DFT results

Crystal  Space group  experimental value  Method  Elastic constant C33 [GPa]  Elastic constant C44 [GPa]  Elastic constant C66 [GPa]
C15 Fe2Zr  -  -  optB88-vdW  220  74.5  74.5
V  #229  C44 = 42.6 GPa (bcc, 298 K)  RPBE  253  25.5  25.5
rock-salt CTa  -  C44 = 153 GPa (B1, single crystal, ultrasonics)  DFT-LDA  819  189  189
B1 ClRb  -  C44 = 4.75 GPa (single crystal, 222 K)  r2SCAN+D4  42.4  4.7  4.7
rhombohedral B4C  #166  -  HSEsol  558  155  204
NaCl-type CaSe  -  -  rVV10  112  27.2  27.2
F3Sc  #221  -  vdW-DF-cx  244  18.7  18.7
PbFeO(BO3)  Pnma  -  HSE06+D3  122  74.5  50.3
YLF (F4LiY)  -  C33 = 156 GPa (ultrasonic), C44 = 40.6 GPa (ultrasonic), C66 = 17.7 GPa (ultrasonic)  r2SCAN meta-GGA  171  40.6  23.3
NbRh3  Pm-3m  -  HSEsol  498  218  218
half-Heusler BiLaPd  -  -  BEEF-vdW  110  26.1  26.1
Bi12O20Si  #197  C44 = 25 GPa (295 K, piezoelectric resonance)  rev-vdW-DF2  125  25.8  25.8
α-SnSe  Pnma  -  r2SCAN0  30.0  30.5  17.9
bismuthinite (Bi2S3)  #62  -  r2SCANh  57.3  29.9  2.8
chalcopyrite ZnSiP2  I-42d  -  BEEF-vdW  132  70.6  68.5
β-GaLiO2  -  -  optB88-vdW  160  48.6  50.5